DFT results

Task: estimate the DFT-HSE06 result for the Na_Ba defect (9-fold site) in Zr₃Ba₄O₁₀ [#139] (1-in-8 replacement).
Answer: calculated largest spacing between adjacent energy levels near the Fermi level 4.473 eV, calculated ε(lowest unoccupied) − ε(highest occupied) 0.000 eV, total magnetization of the cell 1 μB and maximum atom-resolved spin moment 0.162 μB

Q: What does DFT-HSE06 give for the neutral V_Ca defect (next to 2 Ca and 6 In) in In₃Ca₄ [#148] (calculated in a cell of 28 atoms)?
A: The N(E) within ~0.4 eV of E_F is 0.426 states/eV per atom.

Q: What does DFT-r2SCAN give for CdZnCu₂Pt₄Sc₈ [#10]?
A: The formation energy from the elements is -0.9 eV/atom.

Q: What does rev-vdW-DF2 give for an ultrathin sheet of HfTe₂ [#166] (thickness 1 layer)?
A: The calculated E_gap is 0.0 eV.

Task: estimate the r²SCAN-L result for Ba2LaRuO6 [P-1] (remark: not the ground state).
Answer: maximum atom-resolved spin moment 2.010 μB
Experiment gives it an ordered moment of 1.96 μB (powder, for Ru, neutron diffraction).

Task: estimate the DFT-r2SCAN result for the Ga_Ti defect in TiHfN₂O [#107] (1-in-5 replacement).
Answer: cell length a 3.881 Å, c-axis lattice parameter 10.42 Å, average distance from the dopant site to its nearest neighbor 1.806 Å and relative change in volume per atom 0.242 %

Q: What does DFT-r2SCAN give for the neutral Si_Pd defect (5-fold site) in Pd₃IrSc₂Si₄ [#115] (40-atom supercell, elemental reference states)?
A: The formation energy E_f is 1.8 eV.

Task: estimate the DFT-HSE06 result for Ta2Nb2RuCo7 [C2/m].
Answer: N(E) within ~0.4 eV of E_F 0.834 states/eV per atom

Task: estimate the DFT-PBEsol result for ZnTi₄N₃ [#194].
Answer: bulk elastic modulus 201 GPa

Q: What does AM05 give for a neutral Pb vacancy (next to 6 Te) in Pb4CdSTe4 [C2/m] (30-atom cell) (remark: doubtful: the moment doesn't fit the electron count, so bands are partly filled on this k-mesh)?
A: The total magnetization of the cell is 0.871 μB and the maximum atom-resolved spin moment is 0.045 μB.

Task: estimate the AM05 result for the In_Ca defect in sodalite-type Al₆Ca₄O₁₃ (1-in-8 replacement) (remark: doubtful: it includes the strain energy of another functional's geometry).
Answer: substitution energy E_sub 4.7 eV

Q: What does DFT-HSE06 give for the neutral V_S defect in PdZr₂S₄ [#141] (calculated in a cell of 28 atoms)?
A: The calculated largest spacing between adjacent energy levels near the Fermi level is 0.419 eV and the calculated ε(lowest unoccupied) − ε(highest occupied) is 0.000 eV.